When MnFeAl2Sn2 (P-4m2) (biaxially strained by -2.4% in the (001) plane) is calculated with PBEsol, the a-axis lattice constant is 3.980 Å, the unit cell dimension c is 6.072 Å, the density is 6.942 g/cm3, the ⟨d_NN⟩ is 2.562 Å, the shortest Sn–neighbor distance in the first coordination shell is 2.685 Å and the d_max from Sn to its first coordination shell is 3.317 Å.

We ran r²SCAN on RbYCr2O6 (P4/mmm) (without spin polarization) (remark: doubtful: it includes the strain energy of another functional's geometry) and found that its energy referenced to the state obtained from a ferromagnetic (FM) initial guess is 841.5 meV per Cr atom.

When a sheet of VSnS4 is calculated with r²SCAN, the electronic density of states near the Fermi level (within about 0.2 eV) is 0.203 states/eV per atom, the spin polarization near E_F is 94.63 % and the maximum spin magnetic moment on a single atom is 1.063 μ_B.

We ran SCAN on RbCuO (I4/mmm) (started as I-4m2) (remark: doubtful: it includes the strain energy of another functional's geometry) and found that its energy difference ΔE with respect to the I4/mmm phase is -0.01 meV atom⁻¹.

When Ba2BiTaO6 (Pmm2) (+4.5% biaxial strain in the (100) plane) is calculated with PBE, the atomic volume is 19.6 Å^3/atom.

When NaHgP (P4/nmm) is calculated with PBE, the E_f is -0.24 eV per atom.

When TaWS4 (P-3m1) is calculated with r²SCAN+D3(BJ), the atomic volume is 18.7 Å^3/atom.

When Pb2SSe (P4/mmm) (+1% [001] uniaxial strain) is calculated with MACE-MPA-0 (machine-learned potential), the atomic volume is 29.0 Å^3/atom.

We ran rev-vdW-DF2 on GeTaCSn (Pmm2) (at 4.5 gigapascals) and found that its computed band gap E_g is 0.00 eV.

We ran PBEsol on SnSbF (P-6m2) (at 4 gigapascals) and found that its electronic density of states near the Fermi level (within about 0.2 eV) is 0.444 states/eV per atom and its avg. Fermi velocity v_F is 7.329 10⁵ m/s.

When a freestanding sheet of InTe is calculated with HSE06@PBE, the computed direct band gap is 1.954 eV.

We ran optB86b-vdW on Sr2NbTiO6 (P4/mmm) (-2% [001] uniaxial strain) and found that its electronic density of states near the Fermi level (within about 0.2 eV) is 0.207 states/eV per atom.

We ran LDA on CsGeI3 (R3m) and found that its reciprocal of the direction-averaged inverse hole effective mass is 0.063 m0.

We ran PBE on TbNi3Ga2 (P6/mmm) and found that its a-axis lattice constant is 8.914 Å and its unit cell dimension c is 3.940 Å.

We ran r²SCAN on hexagonal close-packed Tl and found that its C13 is 26.60 GPa, its C33 is 57.90 GPa, its C44 is 7.86 GPa, its Poisson's ratio (Voigt–Reuss–Hill average) is 0.428, its longitudinal wave velocity of the polycrystalline aggregate is 1.839 km s⁻¹ and its transverse elastic wave velocity in the polycrystal is 0.651 km s⁻¹. Experiment gives it a C13 of 29.9 GPa (α-Tl, hcp), a C33 of 52.8 GPa (single crystal, 300 K), a C44 of 7.3 GPa (hcp, 300 K), a Poisson's ratio of 0.428 (single crystal, Hill average of measured single-crystal constants), a longitudinal speed of sound of 1.63 km/s (hcp) and a transverse speed of sound of 480 m/s, or 0.48 km/s.

When InAlPSb (Pmm2) is calculated with MACE-MPA-0 (machine-learned potential), the atomic volume is 27.6 Å^3/atom.

When AgInSi (I4mm) is calculated with rev-vdW-DF2, the electronic density of states near the Fermi level (within about 0.2 eV) is 0.433 states/eV per atom and the avg. Fermi velocity v_F is 9.886 10⁵ m/s.

When GeS (R3m) (+2% uniaxial strain along [0001], other dimensions held) is calculated with PBEsol, the computed direct band gap is 0.351 eV. Experiment gives unstrained GeS (Pnma) a smallest direct gap of 1.6 eV (single crystal, room-temperature absorption).

When Al2InGa3As6 (P31m) (biaxially strained by -0.8% in the (0001) plane) is calculated with MACE-MPA-0 (machine-learned potential), the atomic volume is 24.3 Å^3/atom.

When GeSiO4 (Cmmm) is calculated with PBEsol, the m_e* is 0.34 m0.

When WSiC2 (P6_3mc) (biaxially strained by +3% in the (0001) plane) is calculated with PET-OMat-S (machine-learned potential), the atomic volume is 12.2 Å^3/atom.

We ran GFN1-xTB (tight binding) on fcc Pt and found that its atomic volume is 17.3 Å^3/atom. When it is measured, the volume is 15.08 Å³/atom (diffraction).

We ran PBEsol on Ti2Nb3CrN6 (P3m1) (+1% [11-20] uniaxial strain) and found that its mean strain normal to the load axis is -0.288 %.

We ran PBEsol on K2S3 (Pnma) and found that its atomic volume is 26.4 Å^3/atom. Experiment gives K2S3 (Cmc21) a volume of 27.08 Å³/atom (diffraction).

We ran PBE on KEuAu2As2 (P-3m1) and found that its maximum spin magnetic moment on a single atom is 6.882 μ_B.

When a sheet of BaIn2Te4 is calculated with LDA, the CBM depth below vacuum is 5.24 eV.

We ran HSE06@PBE on matlockite (PbFCl) (biaxially strained by -1% in the (100) plane) and found that its computed band gap E_g is 4.47 eV. Measurements on unstrained PbFCl (P4/nmm) find an optical gap of 4.59 eV (single crystal, transmission edge).

When ZrTaCN (P4/mmm) is calculated with PBE, the minimum optical phonon frequency ω_min at the Γ point (imaginary modes negative) is 173.9 cm-1.

When TiHf2NbO8 (Cmm2) is calculated with PET-OMat-S (machine-learned potential), the Hill shear modulus is 95.80 GPa, the VRH-averaged elastic modulus E is 249.2 GPa, the Poisson's ratio (Voigt–Reuss–Hill average) is 0.301, the longitudinal wave velocity of the polycrystalline aggregate is 6.860 km s⁻¹, the transverse elastic wave velocity in the polycrystal is 3.662 km s⁻¹ and the Debye characteristic temperature from elastic data is 530.2 K.

We ran PBEsol on Ba2TiRuO6 (P4/mmm) (same cell size and shape as Sr2TiRuO6) and found that its electronic density of states near the Fermi level (within about 0.2 eV) is 0.358 states/eV per atom.

When Pd2RuIrGe2 (P-6m2) is calculated with PBEsol, the E_f is -0.22 eV per atom.

When Zr2N2O (P1) (-3% [001] uniaxial strain) is calculated with LDA, the computed band gap E_g is 1.77 eV.